We ran PET-OMAD-S (machine-learned potential) on antiperovskite Ca3NBi in Pm-3m and found that its shear modulus (VRH average) is 51.30 GPa, its E_Hill is 119.2 GPa, its elastic modulus C11 is 124.0 GPa, its elastic modulus C12 is 26.06 GPa, its elastic modulus C44 is 52.92 GPa and its νH is 0.162.
We ran HSE06 on Hg4SSe3 in Pmmm (remark: doubtful) and found that its DOS within ~0.2 eV of EF is 0.334 states/eV per atom.
When Sb2GeTe4 in C2/m is calculated with r2SCAN (remark: doubtful: it includes the strain energy of another functional's geometry), the formation energy per atom is 0.0 eV/atom. Experiment gives Sb2GeTe4 (layered tetradymite-like, R-3m) a formation enthalpy of -79.14 kJ/mol (298 K, silver-saturated, extrapolated from 455-505 K, EMF of galvanic cells).
When CsKH2I4 in I422 is calculated with r2SCAN, the volume per atom is 39 Å3/atom.
When ZnCdSe2 in Cmmm is calculated with WC, the volume per atom is 27 Å3/atom.
When the Ni-Cu-Pt compound NiCu2Pt in P4/mmm is calculated with PET-OMAD-S (machine-learned potential), the compression modulus is 193 GPa.
When LaRu2Si2N in I4/mmm is calculated with PBEsol, the volume per atom is 16 Å3/atom.
We ran PET-MAD-S 1.6 (machine-learned potential) on Ga2AsTe in R-3m and found that its compression modulus is 65 GPa.
We ran PET-OMAD-S (machine-learned potential) on the sodium cadmium phosphide NaCdP in P4/nmm and found that its elastic modulus C44 is 17.42 GPa, its νH is 0.291, its longitudinal acoustic velocity (polycrystalline average) is 3.946 km s⁻¹, its isotropic aggregate VS is 2.141 km s⁻¹ and its Debye temperature from elastic constants is 254.9 K.
We ran r2SCAN on the Mn-Fe-Pt compound MnFe2Pt in I4/mmm (remark: not the ground state) and found that its calculated Eg is 0.0 eV.
We ran r2SCAN on orthorhombic Cu2GeSe3 (biaxially strained by +0.5% in the (001) plane) and found that its lowest optical-branch frequency at the BZ center (negative for an imaginary mode) is 53.19 cm⁻¹.
We ran MS-PBEl on W2NbIr in P42/mmc (remark: doubtful: it includes the strain energy of another functional's geometry) and found that its formation energy per atom is -0.2 eV/atom.
When the Mg-Zr-Au compound MgZr2Au3 in P4/mmm is calculated with PET-OMAD-S (machine-learned potential), the volume per atom is 18 Å3/atom.
When ZrSi2CGe2 in Imm2 (+3% biaxial strain in the (100) plane) is calculated with HISS, the DOS within ~0.2 eV of EF is 0.306 states/eV per atom and the mean biaxial stress (tension positive) is 4.990 GPa.
When zincblende AlN (-2% axial strain in the [110] direction) is calculated with evGW0@r²SCAN, the calculated direct gap Eg,dir is 6.400 eV. Measurements on AlN (F-43m) find a smallest direct gap of 5.93 eV (film, spectroscopic ellipsometry).
We ran r²SCAN+D3(BJ) on Cu2TeI3Br3 in P1 and found that its crystal density is 5.080 g/cm^3, its average nearest-neighbor distance is 2.442 Å, its cell parameter a is 6.939 Å, its cell length b is 7.100 Å, its unit cell dimension c is 7.751 Å and its mean nearest-neighbor distance dNN(Br) is 2.348 Å.